Calculations on Co4CuSn5 [P4/mmm, No. 123] with HSE06 hybrid DFT yield a density of states within about 0.2 eV of the Fermi level of 0.289 states/eV per atom, a spin polarisation near the Fermi level of 18.22 % and a largest spin moment on one atom of 1.380 μB. With MACE-MPA-0 (machine-learned potential), we obtain for HgIn4P4Te [R3m, No. 160] a volume of 28.4 Å³ per atom. Calculations on Mo3VSe8 [Imm2, No. 44] with r2SCAN+rVV10 yield a density of states within about 0.4 eV of the Fermi level of 0.331 states/eV per atom. With rev-vdW-DF2, we obtain for MgIn2S4 (magnesium indium sulfide) [P6_3mc, No. 186] (-0.5% strain applied along the [1-100] axis) an energy relative to the unstrained cell of 0.111 meV/atom and a uniaxial stress, positive in tension of -0.269 GPa. With MACE-MPA-0 (machine-learned potential), we obtain for Ca3Fe2O5I2 [I4/mmm, No. 139] an elastic constant C44 of 11.50 GPa, a Poisson's ratio (Hill average) of 0.294, a longitudinal speed of sound in a polycrystal of 4.506 km/s, a transverse speed of sound in a polycrystal of 2.433 km/s and an elastic Debye temperature of 298.0 K. With r2SCAN meta-GGA, we obtain for GeRuSi [Pnma, No. 62] a volume of 14.8 Å³ per atom. With CHGNet 0.3.0 (machine-learned potential), we obtain for IrRh3Al12 [Imm2, No. 44] (sheared by +5.4% between the [100] and [001] axes) an energy relative to the unstrained cell of 1.006 meV/atom and a shear stress of 0.432 GPa. Calculations on AgNaIn2Te4 [Amm2, No. 38] with B3PW91 yield a calculated band gap of 1.26 eV. With sX-LDA, we obtain for Zr3TiSe8 [Cmmm, No. 65] a calculated band gap of 0.19 eV. With rVV10, we obtain for C14H8S2 [P2_1/c, No. 14] (pressure: 4 GPa) a hole mass (harmonic mean over directions) of 1.567 m_e. With r2SCAN+D4, we obtain for C11H7N [P2_1, No. 4] (+0.75% equibiaxial strain in (001)) a hole mass (harmonic mean over directions) of 2.961 m_e, an energy relative to the unstrained cell of 0.070 meV/atom and a mean in-plane stress, positive in tension of 0.129 GPa. Calculations on HfZr3STe7 [P3m1, No. 156] (under biaxial strain of +1.6% in the (0001) plane, other dimensions fixed) with optB88-vdW yield a density of states within about 0.4 eV of the Fermi level of 0.311 states/eV per atom. Calculations on SmMn2Ge2 [I4/mmm, No. 139] with PBEsol+U yield a magnetic moment of 1.82 μB per atom. Experimentally, it has a saturation moment per atom of 0.68 μB (powder, 1.5 K, magnetisation to 7 T). With MS0, we obtain for Rb2ScRuO6 [Fm-3m, No. 225] a density of states within about 0.2 eV of the Fermi level of 0.458 states/eV per atom. With MS-PBEl, we obtain for Zr2WS2Se4 [P3m1, No. 156] a density of states within about 0.2 eV of the Fermi level of 0.245 states/eV per atom. Calculations on Cu2ZnGeTe4 [Ama2, No. 40] with r2SCAN meta-GGA yield a formation energy of -0.23 eV per atom.